First-principles data

formula  space group  case  method  remark  result  measured
GaInY2N4  No. 38  -  r²SCAN+D3(BJ)  -  heat of formation -0.94 eV atom⁻¹  -
Au2Nb3  No. 139  -  DFT (r2SCAN)  -  room-temperature resistivity 29.5 micro-ohm cm  -
SnIn2Cu3Au3Pd3  No. 2  -  PET-MAD-S 1.6 (machine-learned potential)  -  atomic volume 16.1 Å^3/atom  -
AgNCO  Cmcm  -0.8% biaxial strain in the (010) plane  rVV10  -  calculated band gap 1.89 eV  unstrained AgNCO (Cmcm): optical gap 4.0 eV (optical)
Zn2Ni4La  No. 139  -  hybrid DFT (HSE06)  -  calculated band gap 0.00 eV  -
Ca2AsSb2  Immm  -  optB86b-vdW  -  electronic DOS in a window of about ±0.2 eV centered on the Fermi energy 0.278 states/eV per atom  -
Ir3Co2Ti3  No. 189  -2.4% uniaxial deformation along [0001]  DFT (r2SCAN)  -  electronic DOS in a window of about ±0.2 eV centered on the Fermi energy 0.919 states/eV per atom; strain energy per atom 7.726 meV atom⁻¹; σ (uniaxial, tension positive) -6.987 GPa  -
Si2GeO6  Cm  -  DFT (r2SCAN)  -  highest Gamma-point phonon wavenumber of the calculated cell 937.9 cm⁻¹; alloy formation enthalpy from the C2/m parent compounds GeO2 and SiO2 24.53 meV atom⁻¹  -
VNiP2  No. 194  -  DFT (PBEsol)  without LO-TO splitting  ω_max(Γ) 395 cm⁻¹  -
Hf3PtCu2  P4/mmm  -  TM  doubtful: the cell isn't fully relaxed  heat of formation -0.38 eV atom⁻¹  -
Pt2MoW  No. 47  -  revTPSS  -  atomic volume 15.0 Å^3/atom  -
Sr4Sb2O  No. 107  with the lattice vectors of Sr4Bi2O  DD-RSH-CAM+SOC  -  calculated direct gap E_g,dir 1.704 eV  -
Nb2RuN  P-6m2  -  PET-OMat-S (machine-learned potential)  -  shear modulus (VRH average) 62.64 GPa; VRH Young's modulus 173.1 GPa; c11 330.0 GPa; c12 183.4 GPa; c13 176.7 GPa; c33 485.8 GPa  -
B1 GaSb  -  -  DFT (r2SCAN)  -  theoretical density 6.721 g cm⁻³; mean distance to the closest neighbouring atom 2.871 Å; lattice parameter a 5.741 Å; shortest distance between gallium and a neighbouring atom 2.871 Å  GaSb (F-43m): density 5.6137 g/cm³ (single crystal, 298 K)
Li3NaB2F10  No. 12  -  evGW0@r²SCAN  -  calculated band gap 12.64 eV  -
LaPbSbO6  P312  -  DFT (PBEsol)  -  ε(0) 15.7  -